Q: What does r2SCAN+rVV10 give for Cd<sub>2</sub>ZnSe<sub>3</sub> in #9?
A: The calculated least direct gap is 1.22 eV.
Measurements on Cd2ZnSe3 (alloy, P63mc) find a band gap of 1.99 eV (295 K, photoluminescence).

Q: What does HSE06 hybrid DFT give for TlFeMo2O8 in P-3m1?
A: The calculated least direct gap is 3.92 eV, the density is 4.49 g/cm³ and the energy above competing phases is -41 meV/atom.

Task: estimate the HSE06 hybrid DFT result for MgCd<sub>2</sub>S<sub>3</sub> in #36.
Answer: calculated least direct gap 2.93 eV, calculated band gap with spin-orbit coupling 2.91 eV, density 3.90 g/cm³ and energy above competing phases 5 meV/atom

Q: What does r2SCAN meta-GGA give for CuBSeS in #9?
A: The calculated least direct gap is 1.65 eV.

Task: estimate the HSE06 hybrid DFT result for Er<sub>3</sub>Au<sub>3</sub>Sb<sub>4</sub> in #220 (remark: 4f levels left out).
Answer: calculated least direct gap 1.17 eV

Task: estimate the HSE06 hybrid DFT result for Cd5OS4 in I-4m2.
Answer: calculated least direct gap 1.74 eV

Q: What does HSE06 hybrid DFT give for ThTe<sub>2</sub>Cl<sub>2</sub> in #12?
A: The calculated least direct gap is 1.56 eV, the density is 4.93 g/cm³ and the energy above competing phases is 18 meV/atom.

Q: What does HSE06 hybrid DFT give for Mg<sub>2</sub>HgZn<sub>2</sub>Se<sub>5</sub> in #36?
A: The calculated least direct gap is 2.22 eV.

Q: What does HSE06 hybrid DFT give for Mg5TeSe4 in I-4m2?
A: The calculated least direct gap is 2.98 eV.

Q: What does r2SCAN0 give for pyrochlore La<sub>2</sub>Hf<sub>2</sub>O<sub>7</sub>?
A: The calculated least direct gap is 7.13 eV, the calculated band gap with spin-orbit coupling is 7.05 eV, the density is 8.01 g/cm³ and the energy above competing phases is -77 meV/atom.
Measurements on it find a density of 7.84 g/cm³ (pyrochlore). Measurements on La2Hf2O7 (pyrochlore, Fd-3m) find an optical gap of 5.55 eV (film, indirect, annealed at 950 C, transmittance Tauc plot).

Q: What does HSE06 hybrid DFT give for HP-Bi2O3 in P31c?
A: The calculated least direct gap is 2.73 eV, the calculated band gap with spin-orbit coupling is 2.62 eV, the density is 9.48 g/cm³ and the energy above competing phases is 51 meV/atom.
As measured, Bi2O3 (phase not stated) has a band gap of 2.8 eV (n-type electrode). As measured, Bi2O3 (α (bismite), P21/c) has a density of 9.371 g/cm³ (298 K, X-ray density). As measured, Bi2O3 (β, tetragonal, P-421c) has a band gap of 2.58 eV.

Task: estimate the HSE06 hybrid DFT result for Ce<sub>6</sub>ScO<sub>12</sub> in #148.
Answer: calculated least direct gap 0.18 eV

Task: estimate the HSE06 hybrid DFT result for SiSe in Pnma.
Answer: calculated least direct gap 0.74 eV

Task: estimate the r2SCANh result for cubic Y<sub>2</sub>O<sub>3</sub>.
Answer: calculated least direct gap 5.52 eV, density 5.05 g/cm³ and energy above competing phases -570 meV/atom
In the lab, Y2O3 (Ia-3) shows a band gap of 5.8 eV and a density of 5.03 g/cm³ (bcc).

Q: What does HSE06 hybrid DFT give for Pr<sub>2</sub>MgGeO<sub>6</sub> in #148 (remark: 4f levels left out)?
A: The calculated least direct gap is 6.24 eV and the calculated band gap with spin-orbit coupling is 6.13 eV.

Task: estimate the HSE06 hybrid DFT result for InV<sub>2</sub>O<sub>5</sub> in #15.
Answer: calculated least direct gap 1.17 eV

Task: estimate the HSE06 hybrid DFT result for CaO<sub>3</sub> in #41.
Answer: calculated least direct gap 4.79 eV, density 2.99 g/cm³ and energy above competing phases 107 meV/atom

Task: estimate the HSE06 hybrid DFT result for ZrNb<sub>2</sub>O<sub>7</sub> in #205.
Answer: calculated least direct gap 5.20 eV, density 3.29 g/cm³ and energy above competing phases 39 meV/atom

Q: What does HSE06 hybrid DFT give for BaBi2O6 in P-31m?
A: The calculated least direct gap is 2.99 eV, the calculated band gap with spin-orbit coupling is 2.98 eV, the density is 6.94 g/cm³ and the energy above competing phases is -11 meV/atom.
When it is measured, the band gap is 1.93 eV (PbSb2O6 type) and the band gap is 2.6 eV (powder, 295 K, diffuse reflectance).

Q: What does HSE06 hybrid DFT give for CsLi<sub>2</sub>P in #59?
A: The calculated least direct gap is 1.65 eV.

Q: What does HSE06 hybrid DFT give for NdScSe<sub>3</sub> in #62 (remark: 4f levels left out)?
A: The calculated least direct gap is 0.87 eV.

Q: What does HSE06 hybrid DFT give for Ag<sub>2</sub>CdGeTe<sub>2</sub>Se<sub>2</sub> in #5?
A: The calculated least direct gap is 0.96 eV.

Q: What does HSE06 hybrid DFT give for Cd<sub>3</sub>BeS<sub>4</sub> in #31?
A: The calculated least direct gap is 2.75 eV, the density is 4.46 g/cm³ and the energy above competing phases is 29 meV/atom.

Task: estimate the HSE06 hybrid DFT result for Bi<sub>2</sub>Se<sub>2</sub>S in #62.
Answer: calculated least direct gap 1.56 eV